We ran GAM on InAuTe₂ (I4̄2m) and found that its volume is 39.5 Å³/atom.
When Zn₄Cd₂S₂Te₃Se (Cm) is calculated with vdW-DF-C09, the volume is 26.5 Å³/atom.
We ran r²SCAN on ordered Ge₀.₅Si₀.₅O₂ (Cc) and found that its volume is 14.6 Å³/atom.
We ran SevenNet-0+D3(BJ) (machine-learned potential) on VNb₃O₁₀ (P1) and found that its volume is 11.9 Å³/atom.
We ran MACE-MPA-0 (machine-learned potential) on V₉Se₈ (P1) and found that its volume is 17.1 Å³/atom.
When Sr₂NH (Fd3̄m) is calculated with HSE, the volume is 19.7 Å³/atom.
When wurtzite-derived Mg₂SbN₃ is calculated with GGA-PBEsol, the volume is 13.5 Å³/atom.
We ran GGA-PBEsol on TaTi₂P (Cmcm) and found that its volume is 15.1 Å³/atom.
When PrNaO₂ (I4₁/amd) is calculated with PET-OMat-S (machine-learned potential), the volume is 16.2 Å³/atom.
When ZnCuP₂O₇ (C2/c) is calculated with MACE-MPA-0 (machine-learned potential), the volume is 11.5 Å³/atom.
We ran GGA-PBEsol on ZrTa2Ir2Ga2 (R-3m) and found that its volume is 17.8 Å³/atom.
When SnGeO3 (R-3) is calculated with r2SCAN+rVV10, the volume is 14.6 Å³/atom.
We ran MACE-MPA-0 (machine-learned potential) on LiNbO3-type ZnSnO3 (R3c) and found that its volume is 11.7 Å³/atom.
When V₃TiN (P4/mmm) is calculated with GGA-PBEsol, the volume is 12.3 Å³/atom.
We ran PET-OMAD-S (machine-learned potential) on Be₂LiNaSb₂ (P4mm) and found that its volume is 19.5 Å³/atom.
When RuNbP (Pnma) is calculated with PET-OMat-S (machine-learned potential), the volume is 14.3 Å³/atom.
We ran GGA-PBEsol on B2PAs (I-42d) and found that its volume is 12.5 Å³/atom.
We ran MACE-MPA-0 (machine-learned potential) on Hg2Mg3STe3Se (Pm) and found that its volume is 32.1 Å³/atom.
We ran r²SCAN on AgInBi (F-43m) and found that its volume is 26.9 Å³/atom.
We ran rev-vdW-DF2 on HfSSe (P21/m) and found that its volume is 23.5 Å³/atom.
We ran r²SCAN on Mn₃NbTiHf (I4/mmm) (remark: doubtful) and found that its volume is 14.8 Å³/atom.
We ran r²SCAN on Pd₃Sc₂Y (P4/mmm) and found that its volume is 19.0 Å³/atom.
When BaSr2Ag3O6 (C2/m) is calculated with vdW-DF, the volume is 16.7 Å³/atom.
We ran HSEsol on Cd₂OSe (I4̄2d) and found that its volume is 21.1 Å³/atom.
We ran GGA-PBEsol on Ca2HfPbO6 (P21/c) and found that its volume is 13.0 Å³/atom.
When GaMoO₄ (I4₁/a) is calculated with MACE-MPA-0 (machine-learned potential), the volume is 10.3 Å³/atom.
When Ti₂B (C2/m) is calculated with GGA-PBEsol, the volume is 12.7 Å³/atom.
When Ni₆Pd₂N (Fm3̄m) is calculated with r2SCAN+rVV10, the volume is 10.9 Å³/atom.
When CdIn8 (I4/mmm) is calculated with r²SCAN, the volume is 25.8 Å³/atom.
When TiZr₂N₂ (C2/m) is calculated with GGA-PBEsol, the volume is 13.2 Å³/atom.
When AcOBr (P4/nmm) is calculated with HSE, the volume is 23.5 Å³/atom. Measurements on it find a volume of 22.62 Å³/atom (diffraction).
When Y2NBi (P4/nmm) is calculated with MACE-MPA-0 (machine-learned potential), the volume is 23.3 Å³/atom.